Simulation summary

We ran r2SCAN meta-GGA on MnPd(CN)2 (#166) and found that its crystal density is 4.73 g/cc, its E_coh is 5.24 eV atom⁻¹ and its DOS at EF is 0.176 per eV per atom. We ran r2SCAN meta-GGA on the Pd-Be-In compound Pd6BeIn2 (#189) and found that its crystal density is 10.54 g/cc, its energy above the lowest-energy combination of other phases is 54 meV per atom, its E_coh is 4.18 eV atom⁻¹ and its DOS at EF is 0.38 per eV per atom. We ran r2SCANh on the cesium sodium molybdenum oxide CsNaMoO4 (#143) and found that its calculated smallest direct gap is 5.95 eV, its crystal density is 3.99 g/cc and its energy above the lowest-energy combination of other phases is 28 meV per atom. We ran r2SCAN meta-GGA on Mn2FeTaO6 (R3) and found that its calculated Eg is 1.01 eV. We ran r2SCAN meta-GGA on ScNbMoO7 (R3) and found that its V/N is 20.7 A^3/atom. We ran r2SCAN meta-GGA on the Nb-Au compound Nb5Au7 (#187) and found that its crystal density is 14.67 g/cc, its E_coh is 4.78 eV atom⁻¹ and its DOS at EF is 0.45 per eV per atom. We ran r2SCAN meta-GGA on La2CoO2S2 (#137) and found that its max. atomic moment is 2.23 Bohr magnetons, its volume magnetization μ0M is 0.00 T and its E(lowest non-FM order) − E(FM) is -104 meV per magnetic atom. We ran r2SCAN meta-GGA on Ti2MnFeCo4 (P4mm) and found that its magnetic moment per atom is 1.36 Bohr magnetons per atom. We ran vdW-DF-cx on NbSe2Cl2 (#12) and found that its calculated Eg (freestanding monolayer) is 1.04 eV. When the cesium chromium fluoride CsCr2F6 (#74) is calculated with r2SCAN+rVV10, the magnetic moment per atom is 0.78 Bohr magnetons per atom. When Sc3TeI7 (#156) is calculated with HSE06 hybrid DFT, the calculated smallest direct gap is 2.43 eV. Experimentally, CuGaO2 (Pna21) has a band gap of 1.47 eV (powder, diffuse reflectance absorption edge). When CuGaO2 (copper gallium oxide) (#33) is calculated with HSE06 hybrid DFT, the calculated smallest direct gap is 1.75 eV.